When ZnCoO2 (space group Cm, monoclinic) is calculated with r²SCAN (remark: doubtful: so small a gap may close between the k-points), the theoretical band-gap energy is 0.1 eV. We ran r²SCAN on sinoite (disilicon dinitride oxide) and found that its cell volume per atom is 12 Å³ per atom. In the lab, it shows a volume of 11.81 Å³/atom (diffraction).